NiO (Fm-3m): theory against experiment

Magnon bandwidth. Calculations give 183 meV with r2SCAN linear response. Measurements give 117 meV (highest magnon energy, roughly, at 78 K, by inelastic neutron scattering, on a crystal with four domains).

Volume. Calculations give 9.15 Å³/atom with optB88-vdW, 8.79 Å³/atom with HSEsol, 9.42 Å³/atom with rVV10, 9.09 Å³/atom with PBE0, 9.22 Å³/atom with PBE, 8.37 Å³/atom with LDA, 8.98 Å³/atom with optB86b-vdW, 9.02 Å³/atom with r2SCAN, 9.1 Å³/atom with HSE06, 9.15 Å³/atom with r2SCAN+U, 9.61 Å³/atom with BLYP, 9.27 Å³/atom with r2SCAN+U, at 300 K with vibrations, 8.692 Å³/atom with PET-MAD-S 1.6 (machine-learned potential) and 8.681 Å³/atom with PBEsol. Measurements give 9.11 Å³/atom (diffraction) and 9.12 Å³/atom (diffraction).

Cohesive energy. Calculations give 4.48 eV/atom with the RPA on formation and cohesion (on r2SCAN's orbitals), 4.91 eV/atom with r2SCAN, 5.09 eV/atom with r2SCAN+rVV10, 4.48 eV/atom with RPA, on the r2SCAN+U structure and 4.57 eV/atom with PBE. Experiment gives 4.7237 eV per atom (cubic, 0 K), 915 kJ/mol, or 4.74 eV per atom (heats of formation), 4.8 eV per atom and 219 kcal/mol, or 4.75 eV per atom.

Bulk modulus. Calculations give 165 GPa with vdW-DF2, 201 GPa with optB88-vdW, 177 GPa with PET-OMat, Reuss's bound at 300 K, on a structure that the potential relaxed and DFT didn't, 232 GPa with HSEsol, 179 GPa with revPBE, 224 GPa with r2SCAN+rVV10, 212 GPa with HSE06, 208 GPa with vdW-DF3-opt2, 194 GPa with PBE, 213 GPa with PBE0, 223 GPa with PBEsol, 252 GPa with LDA, 218 GPa with r2SCAN and 220 GPa with AM05. Experiment gives 192 GPa (low-pressure distorted rock salt, powder, 295 K, synchrotron XRD in diamond anvil cell), 196 GPa (NaCl type, mean cation polyhedral modulus, equals crystal's by symmetry), 185 GPa (from the lattice parameter under pressure) and 191 GPa.

C44. Calculations give 50.4 GPa with AM05, 81.6 GPa with r2SCAN, 93.3 GPa with HSE06, 94.1 GPa with B3LYP, 93.3 GPa with PBE0, 86.4 GPa with PBE+U, 52.1 GPa with PET-MAD-S 1.6 (machine-learned potential), 53.3 GPa with PBEsol, 58.7 GPa with RPBE, 51.1 GPa with LDA, 54.1 GPa with vdW-DF-cx, 57.9 GPa with PBE, 116.8 GPa with MACE-MPA-0 (machine-learned potential) and 57.1 GPa with rev-vdW-DF2. Experiment gives 105 GPa (298 K, ultrasonic).

Formation energy. Calculations give -0.78 eV/atom with LDA, -1.499 eV/atom with PBE0, -0.522 eV/atom with RPBE, -0.728 eV/atom with BLYP, -0.647 eV/atom with PBEsol, -0.831 eV/atom with rVV10, -1.234 eV/atom with r2SCAN+U, -0.942 eV/atom with vdW-DF2, -0.626 eV/atom with PBE, -0.702 eV/atom with vdW-DF-cx, -0.727 eV/atom with revTPSS, -1.167 eV/atom with r2SCAN, -1.23 eV/atom with r2SCAN+U+rVV10 and -1.481 eV/atom with HSE06. Measurements give -244 kJ/mol, or -1.26 eV/atom (formation enthalpy, 298 K) and -240.6 kJ/mol, or -1.247 eV/atom (formation enthalpy, 298 K, composition NiO1.005).